| Formula | Space group | Functional | Result | measured |
|---|---|---|---|---|
| TcCl3 | R-3c | r2SCAN | volume 21 Å³/atom | TcCl3 (C2/m): volume 21.35 Å³/atom (100 K, diffraction) |
| Mo3B2 | P4/mbm | r2SCAN | density 9.05 g/cm³; cohesive energy 6.25 eV/atom; states at Fermi level 0.47 per eV per atom | density 9.08 g/cm³ (X-ray density from lattice constants) |